Simulation summary

At the DFT (PBEsol) level, Ga4Al2AsP5 (P1, no. 1) (remark: doubtful) shows a conduction-band effective mass of 0.33 mₑ. According to DFT (PBE), In4GaAs3Sb2 (Cm, no. 8) has an E_f of -0.18 eV/atom. According to SevenNet-0 (machine-learned potential), CoNiAs2 (Pnnm, no. 58) has an E_f of -0.31 eV/atom. At the DFT (PBEsol) level, Te replacing As (TeAs) in Ga2AlP2As (P3m1, no. 156) (1 in 4) shows a lattice parameter a of 3.942 Å, a unit cell dimension c of 9.638 Å, a ⟨d⟩ from the doped site to its 4 NNs of 2.656 Å and a volumetric strain based on volume per atom of 2.852 %. At the PET-OMat-S (machine-learned potential) level, a neutral vacancy on the Ge sublattice (VGe) (site 2 of 6) in Ge6Si (C2/m, no. 12) (42-atom cell, Si-rich) shows a defect formation enthalpy ΔHf of 2.39 eV. At the DFT (PBEsol) level, Br substituting for I in beta-AgI (P63mc) (1 in 18) shows a lattice parameter a of 4.548 Å, a unit cell dimension c of 7.428 Å, a ⟨d⟩ from the doped site to its 4 NNs of 2.702 Å and a volumetric strain based on volume per atom of -0.762 %. At the r2SCAN+D4 level, a HgZnSSe(11-20) slab (P3m1, no. 156) (6.1 Å film) (remark: doubtful: it includes the strain energy of another functional's geometry) shows a surface energy γ of 0.34 J/m2. According to DFT (PBEsol), the (100) surface of In3GaTe2Se2 (C2) (4.1 Å film) (remark: doubtful: the cells may differ in a second way, such as a distortion that only some of them made, so their differences needn't come from the stated change) has a VBM depth below vacuum of 5.25 eV. At the DFT (LDA) level, the (110) surface of CsKO (F-43m) (7.0 Å film) shows a calculated minimum direct band gap of 1.165 eV. According to HSE06@PBE, orthorhombic tridymite (SiO2) (C222_1, no. 20) has a calculated minimum direct band gap of 7.355 eV. As measured, SiO2 (P42/mnm) has an optical gap of 8.75 eV (single crystal, 290 K, optical absorption threshold). At the DFT (r2SCAN) level, wurtzite Si0.5Ge0.5 (P6_3mc, no. 186) shows a lattice parameter a of 3.902 Å and a unit cell dimension c of 6.452 Å. At the DFT (PBE) level, the (11-20) surface of Pt2Si3 (P63/mmc) (7.9 Å film) (remark: doubtful) shows a density of states within about 0.2 eV of the Fermi energy of 0.328 states/eV per atom. According to DFT (PBEsol), ordered TaAs0.5P0.5 (Pc, no. 7) has an E_f of -0.80 eV/atom. According to DFT (LDA), a 9R-ZnS(11-20) slab (5.6 Å film) has a VBM depth below vacuum of 6.32 eV. In the lab, ZnS (phase not stated) shows an ionisation energy of 7.6 eV. According to DFT (PBEsol), ordered Bi2S1.5Te1.5 (Cm, no. 8) has a calculated minimum direct band gap of 0.471 eV. In experiments on Bi2S1.5Te1.5 (alloy, R-3m), the band gap is 0.2 eV (ARPES at 10-80 K). According to AM05, a neutral N vacancy (site 2 of 3) in W4MoN5 (P-6m2) (40-atom cell, from the pure elements) (remark: doubtful: it includes the strain energy of another functional's geometry) has a defect formation enthalpy ΔHf of 0.38 eV.